First-principles data

| formula | symmetry | case | theory | remark | result | measured |
|---|---|---|---|---|---|---|
| Li2TcF6 | P-31m | - | HSE06 | - | calculated minimum vertical gap between the valence and conduction bands 4.48 eV; calculated band gap with SOC 4.42 eV | - |
| Sc2Mo3O12 | Pbcn | - | r2SCAN+U | - | net magnetic moment μ 0.00 μ_B/atom | - |
| HfMo$_{4}$Zr | F$\bar{4}$3m | - | r2SCAN | - | mean atomic volume 18.1 A^3/atom | - |
| Mg$_{8}$Tl | I4/mmm | (411) face | r2SCAN | - | electron work function 3.73 eV | - |
| Ca$_{8}$O$_{24}$SiTi$_{7}$ | I4/m | (114) face | r2SCAN | - | surface formation energy 1.21 J/m2 | - |
| C$_{3}$Cr$_{2}$Ti$_{2}$ | R$\bar{3}$m | - | PBEsol | - | bulk modulus K 220 GPa | - |
| CdClO$_{3}$V | Pnma | - | r2SCAN+rVV10 | - | ρ 4.26 g/cm^3; energy above the convex hull of competing phases 16 meV atom⁻¹; E$_{coh}$ 4.76 eV/atom | - |
| Ag$_{2}$BiO$_{3}$ | Pnn2 | (102) face | r2SCAN | may be polar | surface formation energy 0.62 J/m2 | - |
| Nb$_{21}$S$_{8}$ | I4/m | (310) face | r2SCAN+rVV10 | - | electron work function 3.63 eV | - |
| Hf$_{5}$Sb$_{3}$Zn | P6$_{3}$/mcm | - | r2SCAN | - | shear modulus G 74 GPa; elastic modulus (E) 187 GPa | - |
| BeP$_{2}$Zr$_{3}$ | Pnma | - | r2SCAN | - | Wulff shape elongation 1.04; degree of flatness of the equilibrium particle shape 1.05; percentage of total facet area from the dominant form in the equilibrium morphology 30 %; area-weighted mean surface energy from the Wulff construction 1.83 J/m2; formation energy of a 5-nanometer particle -0.956 eV/atom; sphericity Ψ of the equilibrium particle shape 0.95 | - |
| CdGeIn$_{2}$N$_{4}$ | I$\bar{4}$2m | - | r2SCANh | - | mean atomic volume 14.2 A^3/atom | - |
| rock-salt barium monosulfide | - | - | HSE06 | - | calculated VBM–CBM gap 3.14 eV | optical gap 3.88 eV (at an unstated temperature) |
| coloradoite (mercury(II) telluride) | - | (100) face | r2SCAN | - | surface formation energy 0.14 J/m2 | - |
| CuGaSe$_{4}$Sn | I$\bar{4}$ | - | r2SCAN | - | mean atomic volume 25.1 A^3/atom | - |
| Cu$_{2}$S$_{2}$SiTe | Cmc2$_{1}$ | - | r2SCAN | - | mean atomic volume 20.1 A^3/atom | - |